DFT results

| crystal | space group | system | functional | remark | result | experiment |
|---|---|---|---|---|---|---|
| MgScHf | P4/nmm | (100) surface, 7.9 Å film | PBEsol | - | calculated electronic band gap 0.00 eV | - |
| intermetallic Ba2MgAu | - | (110) film, about 8 Å thick (on the ordered crystal's own axes) | HSE03 | - | N(E) within ~0.2 eV of EF 1.016 states/eV per atom | - |
| BaTa2O6 (barium tantalum oxide) | C2/m, #12 | (110) slab, 14.3 Å film | HISS+SOC | - | IP 8.26 eV | - |
| (100) intermetallic SrNiGa3 surface | I4mm, #107 | 6.4 Å film | PBEsol | - | N(E) within ~0.2 eV of EF 0.677 states/eV per atom | - |
| TiNbCu | P4/nmm | - | PET-OMat-S (machine-learned potential) | - | atomic volume 15.7 Å^3/atom | - |
| intermetallic AuCu3 | I4/mmm, #139 | neutral copper vacancy (V_Cu) (site 1 of 2), 32-atom cell | HSE12s | - | N(E) within ~0.4 eV of EF 0.232 states/eV per atom | - |
| intermetallic La4PdAg3 | Pmm2, #25 | - | HSE06 | - | N(E) within ~0.4 eV of EF 0.775 states/eV per atom | - |
| Sr5Ge2Sb | Fmmm, #69 | neutral antimony vacancy (V_Sb), 32-atom cell | PBEsol | - | N(E) within ~0.4 eV of EF 0.403 states/eV per atom | - |
| Ti2MnFeRh2Al2 | P-4m2, #115 | neutral iron antisite on the manganese site (Fe_Mn), 32-atom cell | r²SCAN | doubtful | N(E) within ~0.4 eV of EF 0.252 states/eV per atom; spin polarization P close to the Fermi level -12.57 %; M_tot per cell 3.001 μ_B; largest local spin magnetic moment μ_spin 3.607 μ_B | - |
| Na5InS4 (sodium indium sulfide) | P2_1/m, #11 | neutral sulfur self-interstitial (S_i), 40-atom cell, from the pure elements | HSE06 | doubtful: it includes the strain energy of another functional's geometry | ΔEf 0.70 eV | - |
| Na2HfI6 (sodium hafnium iodide) | R-3, #148 | - | LDA | doubtful | average electron effective mass 1.42 m0 | - |
| intermetallic Ca6ZnAl | C2/m, #12 | neutral aluminum vacancy (V_Al), 32-atom cell, from the pure elements | HSE06 | doubtful: it includes the strain energy of another functional's geometry | ΔEf 1.01 eV | - |
| TaNi4P2 | P42/mnm | (001) surface, 5.2 Å film | r²SCAN | - | mean NN distance 2.259 Å; film thickness (nucleus to nucleus) 3.716 Å; shortest interatomic distance 2.178 Å | - |
| Np4SO3 | Pm-3m | Br substituting for S, 1 in 4 | PBEsol+U | - | M_tot per cell 66.31 μ_B; largest local spin magnetic moment μ_spin 3.457 μ_B | - |
| CdSnO3 (cadmium tin oxide) | Pnma, #62 | (001) slab, 11.0 Å film | HSE06 | - | calculated lowest direct band-gap energy E_dir 2.342 eV | bulk CdSnO3 (Pnma): band gap = 3.0 eV (powder) |
| Ta2NbWSe8 (tantalum niobium tungsten selenide) | Pmm2, #25 | nitrogen dopant on a selenium site (N_Se) (next to 1 Ta and 2 W), 1 in 16 | MACE-MPA-0 (machine-learned potential) | doubtful: it includes the strain energy of another functional's geometry | substitution energy E_sub 1.31 eV | - |